First-principles data

Cd2ZnSeTe2 (I-4m2), +3.6% shear strain between [001] and [100] by r2SCAN meta-GGA => strain energy 2.983 meV/atom, τ_shear 0.862 GPa
HgK2Te2 (I4/mmm) by rMGGAC => energy at which optical absorption first reaches 10 per micrometre 3.431 eV, 589 nm reflectivity 12.79 %, n(589 nm) 2.114, optical constant k at λ = 589 nm 0.000, n(193 nm) 1.603, optical constant k at λ = 193 nm 1.217
Ir2SrO6 (P-31m), +5.4% shear strain between [11-20] and [1-100] by SevenNet-0 (machine-learned potential) => lowest zone-center optical phonon frequency (negative if imaginary) 91.09 cm⁻¹
ZrCuGeSi (P4/nmm) by SevenNet-l3i5 (machine-learned potential) (remark: without LO-TO splitting) => highest-frequency Γ mode without LO–TO splitting 323 cm⁻¹
InVO4 (indium vanadate) (I41/amd) by r2SCAN+D3(BJ)-ATM => average high-frequency dielectric constant 4.441, orientationally averaged refractive index in the long-wavelength limit 2.107, n_e − n_o 0.137
ZnCu2SiS2Se2 (Fmm2) by OFR2 => conduction-band effective mass 0.16 m₀
MAX-phase GaMo2C, -1% biaxial strain in the (0001) plane by r2SCAN meta-GGA => lowest zone-center optical phonon frequency (negative if imaginary) 79.53 cm⁻¹
ordered KCuSe0.25S0.75 (Imm2), -2.4% biaxial strain in the (010) plane by PET-OMAD-S+D3(BJ) (machine-learned potential) => mean atomic volume 19.7 Å³/atom
ordered Cd0.8Zn0.2S0.6Se0.4 (R3m) by r2SCAN meta-GGA => conduction-band effective mass 0.13 m₀
Cu9Pd2Li (P-3m1) by WC (remark: doubtful: it includes the strain energy of another functional's geometry) => mixing energy relative to PdCu3 and LiCu3 in the Pm-3m structure -10.97 meV/atom
ordered Ge0.4Si0.6 (R3m) by r2SCAN+SOC => calculated E_gap 0.68 eV
NbAl3O7 (Cmcm) by DFT (PBEsol) => mean atomic volume 12.4 Å³/atom
ordered MgS0.5Te0.5 (I-42d) by SCAN+rVV10 => calculated direct gap E_g,dir 3.077 eV
Sc2CuPdAl2 (C2/m) by r2SCAN meta-GGA => ρ_calc 5.221 g/cm³, avg. NN distance r_NN 2.711 Å, lattice parameter a 8.859 Å, lattice parameter b 5.252 Å, unit-cell parameter c 5.286 Å, β (conventional cell) 125.7 °
B20 nickel monosilicide (P213) by PET-OMAD-S (machine-learned potential) => bulk modulus B_0 182 GPa [experimental value: bulk modulus = 161 GPa (powder, diamond anvil cell XRD at room temperature)]
Cu2MgSiTe3Se (Cm) by PBEsol+U => mean atomic volume 25.8 Å³/atom